Calculated properties

At the DFT-LDA level, Cs6OCl4 (space group #167) (uniaxial strain ε = +1% along [0001]) shows an average electron effective mass of 0.36 m0.

At the PBE+D3(BJ) level, Sb2SSeI2 (space group #31) (-2% isotropic strain within the (001) plane) shows a maximum first-shell bond length around iodine of 3.151 Å and a lattice strain Δd/d_0 of the (001) planes of 2.120 %.

According to GW (G₀W₀@PBE), GeSi3O8 (space group #12) (+2.25% equibiaxial strain in (010), other strain components zero) has a theoretical lowest direct band-gap energy E_dir of 5.623 eV.

According to DFT (PBE), NiAgPt2 (space group #123) has a ΔH_f of 0.1 eV/atom.

At the PBE0 level, Na3AgO3 (space group #136) shows a theoretical lowest direct band-gap energy E_dir of 3.904 eV.

At the DFT (PBEsol) level, Mn3NiN (space group Pm-3m) (remark: doubtful) shows a mean density of states in a window of roughly ±0.2 eV centred on E_F of 1.018 states/eV per atom.

At the DFT-LDA level, B2 NiAl shows a V/N of 11 Å³ per atom. Experiment gives it a volume of 11.96 Å³/atom (diffraction).

At the r2SCAN+D3(BJ) level, Hf3ZrS5Se3 (space group #8) shows an average electron effective mass of 0.58 m0.

At the DFT (PBEsol) level, Hf4CN3 (space group #12) (C2/m-type order, 46% pairs of dissimilar atoms) shows a ΔH_f of -1.8 eV/atom.

According to r2SCAN0, CuScS2 (space group #122) has a theoretical lowest direct band-gap energy E_dir of 3.360 eV. When CuScS2 (P3m1) is measured, the smallest direct gap is 2.3 eV (optical absorption).

At the DFT (r2SCAN) level, RbNiCl3 (space group P63/mmc) (-0.75% biaxial strain in the (0001) plane) shows a theoretical energy gap of 2.2 eV.

At the EAM (force field) level, B2 CoFe (space group Pm-3m) shows a V/N of 11 Å³ per atom. Measurements on it find a volume of 11.66 Å³/atom (diffraction).

At the GW (G₀W₀@PBEsol) level, cubic BaTiO3 (space group #221) shows a theoretical lowest direct band-gap energy E_dir of 3.307 eV. Experiment gives BaTiO3 (Pm-3m) a band gap of 3.41 eV (thermal gap from high-temperature equilibrium conductivity (above 600 C), conductivity minimum vs PO2).

At the r2SCAN+rVV10 level, RhAsF (space group #156) (at a pressure of 2 GPa) shows a mean density of states in a window of roughly ±0.2 eV centred on E_F of 0.766 states/eV per atom and an avg. Fermi velocity v_F of 2.556 10⁵ m/s.

At the DFT (r2SCAN) level, Li2HCl (space group #166) shows a ΔH_f of -1.2 eV/atom.

According to DFT-LDA, Zr5C2As3 (space group R-3m) has a V/N of 16 Å³ per atom.

According to DFT (PBEsol), Ti3SiO8 (space group P2/m) (-3.6% biaxial strain in the (001) plane) has a maximum first-shell bond length around titanium of 2.012 Å and a lattice strain Δd/d_0 of the (001) planes of 3.969 %.

According to DFT-LDA, SrCu2As2 (space group #139) has a mean density of states in a window of roughly ±0.2 eV centred on E_F of 0.391 states/eV per atom.

At the DFT (PBE) level, Zn2STe (space group #115) (-3% isotropic strain within the (001) plane) (remark: doubtful) shows an average high-frequency dielectric constant of 7.756.

At the DFT (PBE) level, YAl2GaN4 (space group #65) (remark: doubtful) shows an average electron effective mass of 0.21 m0.

According to DFT (r2SCAN), K2As2SnS6 (space group #147) (uniaxial strain ε = +1.5% along [11-20]) has a theoretical energy gap of 1.6 eV. As measured, K2As2SnS6 (P-3) has an optical gap of 1.89 eV (at an unstated temperature, by diffuse reflectance, on a powder).

According to PBE+D3(BJ), InAlS3 (space group Cm) (-3% uniaxial strain along [010], other dimensions held) has an average electron effective mass of 0.38 m0.

At the DFT (PBE) level, Hf2N2O (space group #44) shows a ΔH_f of -2.0 eV/atom.

According to DFT (r2SCAN), K6ZnSe4 (space group #186) (at a pressure of 1 GPa) has a V/N of 31 Å³ per atom.